Calculated properties

LuCd<sub>4</sub>O(BO<sub>3</sub>)<sub>3</sub> (Cm) by vdW-DF3-opt2 → volume 11.8 A^3/atom; vs experiment: volume = 11.77 Å³/atom (293 K, diffraction)
GdFe3(BO3)4 (R32) by revPBE+D3 (remark: D3 may have made this false) → elastic tensor component C<sub>33</sub> 186 GPa, elastic tensor component C<sub>44</sub> 39.0 GPa, elastic tensor component C<sub>66</sub> 60.4 GPa